Crystal, Symmetry, Case, Method, Remark, Result, expt.
cubic Cs₂AgSbCl₆, -, r2SCAN+rVV10 optimized structure, LC-ωPBE, -, theoretical lowest direct bandgap 7.86 eV, -
ZrSeS, "P3m1, trigonal", -, HSEsol, -, cell parameter a 3.697 Å; c-axis length 6.132 Å, -
cubic GaV₄S₈, -, -, r²SCAN+D3, -, cell parameter a 9.634 Å, "a = 9.665 Å (295 K, synchrotron powder X-ray diffraction)"
pyrochlore Nd₂Zr₂O₇, -, -, PBE+D3, -, longitudinal sound speed c_l 6.73 km s⁻¹; shear sound velocity 3.76 km s⁻¹; characteristic Debye temperature Θ 518 K, "Debye temperature 514 K (pyrochlore, powder, calorimetric, heat capacity)"
BiCdO2Cl, P21/m, -, DFT (LDA), -, volume per atom 17.8 Å³/atom, "volume 18.65 Å³/atom (293 K, diffraction)"
Zr₂InC MAX phase, -, -, MS2, -, elastic tensor component C33 234 GPa; elastic tensor component C44 79.9 GPa; elastic tensor component C66 100 GPa, -
BaV6O11, P63/mmc, -, B3LYP, -, volume per atom 11.2 Å³/atom, -
jamesonite (Pb₄FeSb₆S₁₄), -, -, vdW-DF-cx, it relaxed far from the starting structure, volume per atom 22.7 Å³/atom, volume 24.14 Å³/atom (diffraction)